{"compound": "Ni₂B", "space_group": "No. 140", "method": "r2SCAN0", "cell volume per atom [Å^3/atom]": 8, "measured": "volume = 8.82 Å³/atom (diffraction)"}
{"compound": "α-FeP₄", "method": "HSEsol", "unit cell dimension a [Å]": 4.572, "cell parameter along the b axis [Å]": 13.479, "lattice constant c [Å]": 6.919, "lattice angle β [degrees]": 101.53}
{"compound": "Na₂In₂GeSe₆", "space_group": "No. 9", "method": "rVV10", "unit cell dimension a [Å]": 12.917, "cell parameter along the b axis [Å]": 8.150, "lattice constant c [Å]": 13.045, "lattice angle β [degrees]": 109.37}
{"compound": "PbFeO(BO₃)", "space_group": "No. 62", "method": "PBEsol", "cell volume per atom [Å^3/atom]": 12, "measured": "volume = 12.43 Å³/atom (diffraction)"}